According to PET-MAD-S 1.6 (machine-learned potential), tetragonal ScHfN₂ (space group No. 129) (remark: without LO-TO splitting) has a highest Γ-point phonon frequency of 529 cm-1. At the PBEsol level, tetragonal Ni₅PdCoFe₇ (space group No. 99) ((001) in-plane biaxial strain of -1.5%, no out-of-plane cell relaxation) shows a density of states within about 0.4 eV of the Fermi energy of 0.943 states/eV per atom, a spin polarization near the Fermi level of -19.06 %, a largest on-site spin moment of 2.590 μ_B, a strain energy of 6.956 meV atom⁻¹ and a half-trace of the in-plane stress tensor (compression negative) of -6.577 GPa. At the r2SCAN level, La2ScGaO6 (space group P4/mmm) shows a computed min. direct gap of 3.378 eV. According to SCAN, tetragonal MoTiK₂O₆ (space group No. 123) (at 5 GPa) has a density of states within about 0.2 eV of the Fermi energy of 0.091 states/eV per atom. According to PBE+D3(BJ), monoclinic SnTi₂TaSe₈ (space group No. 10) (at 2 GPa) (remark: doubtful) has a density of states within about 0.4 eV of the Fermi energy of 0.365 states/eV per atom. At the PBE level, monoclinic ordered Sn₀.₅Ge₁.₅SiN₄ (space group No. 6) shows a computed min. direct gap of 2.021 eV. At the PBE+U level, rhombohedral ordered KTa₀.₅Nb₀.₅O₃ (space group No. 160) shows a volume of 13.2 A^3/atom. According to PBE+D3(BJ), orthorhombic ZrP₅ (space group No. 63) has a computed band gap of 0.00 eV. At the HSE03 level, an isolated sheet of InTaPI shows a computed band gap of 0.00 eV. According to PBE, monoclinic ordered Sn₀.₅Si₀.₅O₂ (space group No. 3) has a m_e* of 0.47 m_e. According to r2SCAN, vacancy-ordered double perovskite Rb2SnCl6 (space group Fm-3m) has a computed min. direct gap of 3.064 eV. As measured, Rb2SnCl6 (Fm-3m) has an optical gap of 4.42 eV (powder, diffuse reflectance). At the PBEsol level, NiCO3 (space group R-3c) (spins alternating (0001) planes) shows a net spin moment of 0.00 μ_B/atom. According to rev-vdW-DF2, monoclinic ordered NiCl₁.₅Br₀.₅ (space group No. 12) has a net spin moment of 0.67 μ_B/atom. At the RPBE level, orthorhombic BiSbO₂Se₂ (space group No. 65) (remark: doubtful: it includes the strain energy of another functional's geometry) shows an enthalpy of formation of -0.37 eV per atom. According to LDA, orthorhombic Al₂GaAs₃ (space group No. 44) has a computed min. direct gap of 1.422 eV. At the PBEsol level, rhombohedral ordered Cd₀.₂Mg₀.₈S₀.₆Se₀.₄ (space group No. 160) shows a volume of 24.4 A^3/atom.